Simulation summary

Formula; Space group; System; Theory; Remark; Result; expt.
rhombohedral InTiBr6; R-3; -; PBEsol; -; volume 28 Å^3/atom; -
monoclinic PdSiSe3; C2/m; uniaxially strained by +1% along [100]; HLE17; -; computed minimum direct band gap 1.402 eV; -
tetragonal Pd8Pt4Zr3Hf; I4/mmm; -; GAM; -; D(E) averaged from about 0.4 eV below to about 0.4 eV above EF 0.700 states/eV per atom; -
cubic SnCuAgY; F-43m; -; HSE06; -; computed energy band gap 0.0 eV; -
trigonal Ni2CoLa6Ba3; P-31m; -; vdW-DF-cx; -; D(E) averaged from about 0.4 eV below to about 0.4 eV above EF 1.175 states/eV per atom; -
Ba2PdO2F2; I4/mmm; -; r2SCAN+SOC; -; computed energy band gap 0.0 eV; -
cubic ZnAuAs; P-43m; -; r2SCAN+D4; doubtful: it includes the strain energy of another functional's geometry; E − E(F-43m ordering) 61.33 meV atom⁻¹; -
rhombohedral Sn2Ru3Nb2; R3m; -; PBEsol+DMFT; -; "maximum long-time d-shell magnetic moment in the paramagnetic phase 0.058 μ_B; largest equal-time local magnetic moment of any d shell 1.702 μ_B"; -
cubic InCuPdTa; F-43m; -; r²SCAN; -; volume 16 Å^3/atom; -
CdAl2O4; P-42m; -; PBEsol; -; "c33 171.2 GPa; c44 33.69 GPa; Poisson's ratio (Hill) 0.346"; -
orthorhombic Sn2PbSe3; Immm; -; SevenNet-0 (machine-learned potential); -; volume 29 Å^3/atom; -
triclinic Cu2AgCo9; P-1; ε_biax = -0.5% in the (001) plane; EAM (force field); -; volume 12 Å^3/atom; -
monoclinic TaBiPb2O6; C2/m; ε_biax = -2% in the (100) plane; PBEsol; -; "directional harmonic mean hole mass ⟨1/mh*⟩⁻¹ 0.478 m_0; E(ε) − E(0) 10.36 meV atom⁻¹; average of the two in-plane principal stresses (tension taken as positive) -5.462 GPa"; -
hexagonal FeSi; P6_3/mmc; from an initial WZ structure; HSE06; -; magnetic moment 1.1 μ_B/atom; FeSi (phase not stated): saturation moment per atom 0.1 μB (5 K, disordered alloy, per Fe atom, magnetisation measurements)
monoclinic CrAgTe2; Cm; -; MACE-MPA-0 (machine-learned potential); not the ground state; volume 27 Å^3/atom; -
KRbU2O6; Fm-3m; +3% uniaxial strain along [111], other dimensions held; MACE-MPA-0 (machine-learned potential); -; "E(ε) − E(0) 8.531 meV atom⁻¹; σ (uniaxial, tension positive) 5.463 GPa"; -
hexagonal InScS2; P6_3/mmc; ε_biax = +0.5% in the (10-10) plane; HSE06; -; volume 23 Å^3/atom; -
ZrPt6Ag; P4/mmm; -1.2% biaxial strain in the (001) plane; PET-OMat-S (machine-learned potential); -; "E(ε) − E(0) 3.088 meV atom⁻¹; average of the two in-plane principal stresses (tension taken as positive) -2.548 GPa"; -
rhombohedral SnNiCu2; R3m; -; PBEsol; -; volume 13 Å^3/atom; SnNiCu2 (Fm-3m): volume 13.26 Å³/atom (diffraction)
cubic HgCsCl3; Pm-3m; with the lattice vectors of CsPbCl3; PBEsol; doubtful: a control may not isolate what it is meant to, or may not be quite as described; c44 7.68 GPa; -
tetragonal RbCl2; I4/mmm; -; BEEF-vdW; -; electron effective mass m* 1.65 m_0; -
TiNbPd8; P4/m; at 4 GPa; LDA; -; D(E) averaged from about 0.2 eV below to about 0.2 eV above EF 0.906 states/eV per atom; -
monoclinic Sn4Cu2Pd; C2/m; -; vdW-DF-cx; doubtful: it includes the strain energy of another functional's geometry; heat of formation -0.2 eV/atom; -
trigonal MgHgSeTe; P3m1; -; SevenNet-0 (machine-learned potential); -; heat of formation -0.6 eV/atom; -
rhombohedral AlPt; R-3m; -; OFR2; -; volume 15 Å^3/atom; -
Bi4As2Se3; P-3m1; -0.75% uniaxial strain along [1-100]; r2SCAN+D3(BJ); -; volume 28 Å^3/atom; -
PtAuF4; C2/m; -; PBEsol; -; "ρ 8.235 g/cm³; mean NN distance 1.963 Å; cell parameter a 6.962 Å; lattice parameter β (conventional cell) 107.9 deg"; -
V3Mo2; R-3m; -; OFR2; -; D(E) averaged from about 0.2 eV below to about 0.2 eV above EF 0.864 states/eV per atom; -
tetragonal AlNa2H5; P4/mmm; -; r2SCAN+SOC; -; computed minimum direct band gap 2.754 eV; -
rhombohedral Pt2CoIrSc4; R-3m; -; PBEsol; -; "ρ 10.40 g/cm³; mean NN distance 2.744 Å; cell parameter a 4.526 Å; unit-cell edge length c 22.18 Å; mean distance between the platinum site and the 8 closest atoms 2.772 Å"; -
orthorhombic Ga4Co4TaTi3; Pmm2; -; MACE-MPA-0 (machine-learned potential); -; "modulus of rigidity (Hill average) 44.92 GPa; Young's modulus (Voigt–Reuss–Hill average) 121.4 GPa; Poisson's ratio (Hill) 0.352; longitudinal sound velocity vl (polycrystalline) 4.845 km/s; transverse elastic wave velocity in the polycrystal 2.317 km/s; ΘD (elastic) 322.8 K"; -
orthorhombic NiPt2Ti3Si3; Imm2; -; r²SCAN; -; heat of formation -1.0 eV/atom; -